First-principles data

DFT-PBE predicts that the GeSi$_3$C$_4$(010) surface (space group Cm, no. 8) (7.1 Å film) has an electron affinity of 4.6 eV.

DFT-PBE predicts that the intermetallic Ta$_2$W$_2$Mo(010) surface (space group Fmm2, no. 42) (6.8 Å film) has a work function of 4.9 eV.

DFT-PBE gives the AlBN$_2$(11$\bar{2}$0) surface (space group P3m1, no. 156) (8.6 Å film) an ionization potential of 5.1 eV.

DFT-PBE gives Re substituting for W (site 3 of 4) in W2S3Se (space group Pmm2) (1 in 8) (remark: doubtful: it includes the strain energy of another functional's geometry) a substitution energy of 1.8 eV.

optB86b-vdW gives CaCuP (calcium copper phosphide) (space group P6$_3$/mmc, no. 194) (remark: doubtful: it includes the strain energy of another functional's geometry) a formation energy of -0.9 eV/atom.

DFT-HSE06 gives S$_{Se}$ (next to 3 Cd and 1 Mn) in CdMnSe$_2$ (cadmium manganese selenide) (space group Cm, no. 8) (1 in 16) a calculated widest gap near the Fermi level of 2.064 eV, a calculated gap between filled and empty levels of 2.064 eV, a net spin moment of the cell of 0.000 μB and a largest spin moment on one atom of 4.399 μB.

PET-OMAD-S (machine-learned potential) gives WTiSi$_2$ (tungsten titanium silicide) (space group P$\bar{6}$m2, no. 187) a shear modulus (Hill average) of 72.58 GPa, a Young's modulus (Hill average) of 191.3 GPa, an elastic constant C11 of 201.4 GPa, an elastic constant C12 of 136.4 GPa, an elastic constant C13 of 160.3 GPa and an elastic constant C33 of 313.5 GPa.

DFT (LDA) gives the SnSi$_2$CGe$_2$(100) surface (space group Imm2, no. 44) (5.6 Å film) a calculated band gap of 0.0 eV.

DFT-PBEsol gives the fcc nickel(110) surface (9.8 Å film) a surface energy of 2.7 J/m2. Experimentally, Ni (Fm-3m) has a mean surface energy of 2.28 J/m² (crystal-vapor).

PET-OMat-S+D3(BJ) (machine-learned potential) gives Hf$_3$Se$_5$S (space group P31m, no. 157) a formation energy of -1.4 eV/atom.

DFT-PBEsol predicts that a neutral Zr vacancy in Hf3ZrC2N2 (space group I4/mmm) (32-atom cell) has a density of states within about 0.4 eV of the Fermi level of 0.185 states/eV per atom.

MACE-MPA-0 (machine-learned potential) gives C$_{N}$ (site 1 of 2) in boron nitride (space group P$\bar{6}$m2, no. 187) (1 in 24) (remark: doubtful: it includes the strain energy of another functional's geometry) a substitution energy of 3.9 eV.

DFT-PBE predicts that the monoclinic hafnia(010) surface (7.8 Å film) has an electron affinity of 1.9 eV. Experiment gives HfO2 (phase not stated) an electron affinity of 2.7 eV.

DFT-PBEsol predicts that a 2D sheet of Pt$_4$SeS$_7$ (remark: doubtful) has an ionization potential of 6.3 eV.

rigid-ion Morse (force field) predicts that the (100) surface of ZrO2 (space group Pca21) (7.9 Å film) has a surface energy of 2.1 J/m2. Measurements on ZrO2 (monoclinic, P21/c) find a mean surface energy of 2.9 J/m² (surface enthalpy, hydrated surface, averaged over facets, calorimetry on nanoparticles).

PBE+D3(BJ) predicts that MoSeTe (space group P6$_3$mc, no. 186) has an electron effective mass of 0.49 m_e.

rev-vdW-DF2 predicts that CoNiBr4 (space group C2/m) has a formation energy of -0.5 eV/atom.

DFT-PBE gives Ba2NbRuO6 (space group Fm-3m) a density of 6.939 g/cm³, a mean distance to the nearest neighbour of 2.191 Å, a lattice constant a of 8.145 Å, a mean distance from Nb to its 6 nearest neighbours of 2.012 Å and a mean distance from Ru to its 6 nearest neighbours of 2.060 Å.

DFT-PBE gives Pd$_{Co}$ in B2 FeCo (space group Pm$\bar{3}$m, no. 221) (25% Pd) a lattice constant a of 2.902 Å, a mean distance from the doped site to its 8 nearest neighbours of 2.513 Å and a change in volume per atom of 6.468 %.

DFT-PBE predicts that P$_{As}$ (site 1 of 2) in Al$_3$As$_2$Sb (space group P3m1, no. 156) (1 in 8) has a substitution energy of -0.1 eV.

PBE+D3(BJ) gives Sn$_{Sb}$ (4-fold site) in GaIn$_3$As$_2$Sb$_2$ (space group Pm, no. 6) (25% Sn) a density of states within about 0.4 eV of the Fermi level of 0.391 states/eV per atom.

r2SCAN+D4 gives the B4 magnesia(11$\bar{2}$0) surface (6.6 Å film) a surface energy of 1.6 J/m2. In the lab, MgO (phase not stated) shows a surface energy of 1.2 J/m² (single crystal, 77 K, approximate mean effective surface energy to initiate cleavage, pre-cracked and tested at -196 C, double-cantilever beam cleavage).

DFT-PBE gives the (010) surface of Na2MnCl4 (space group Pbam) (6.0 Å film) a largest spin moment on one atom of 4.339 μB.

DFT-r2SCAN gives Cl$_{Se}$ in a sheet of WSeTe (1 in 12) a lattice constant a of 3.444 Å, a height between the outermost atoms of 3.467 Å, a mean distance from the doped site to its 3 nearest neighbours of 2.524 Å and a change in area per atom of 0.573 %.

WC predicts that aluminum nitride (space group F$\bar{4}$3m, no. 216) has a volume of 11 Å³/atom. When AlN (P63mc) is measured, the volume is 10.43 Å³/atom (diffraction).

DFT-PBE gives a (10$\bar{1}$0)-oriented surface of CsRbCl$_2$ (cesium rubidium chloride) (space group P$\bar{3}$m1, no. 164) (4.0 Å film) an ionization potential of 6.0 eV.

PBE+D3(BJ) predicts that BiSbI$_6$ (space group P312, no. 149) has a volume of 41 Å³/atom.

DFT-PBE gives a neutral Ga-on-Al antisite (site 2 of 2) in Ga3AlSb4 (space group Pm) (32-atom cell, from the pure elements) a formation energy of 0.0 eV.

PBE0@PBE predicts that the (001) surface of diamond-cubic Ge (space group Fd-3m) (7.1 Å film, hydrogen-capped) has an electron affinity of 2.6 eV.

revPBE+D3(BJ) gives SnZnSe$_2$ (tin zinc selenide) (space group R3m, no. 160) (remark: doubtful: it includes the strain energy of another functional's geometry) a formation energy of -0.4 eV/atom.

DFT-PBEsol predicts that the lithium cuprate(010) surface (space group Immm, no. 71) (3.7 Å film) has a surface energy of 0.7 J/m2.

PET-OMat-S (machine-learned potential) predicts that the intermetallic MgAg(11$\bar{2}$0) surface (space group R$\bar{3}$m, no. 166) (8.9 Å film) has a surface energy of 0.8 J/m2.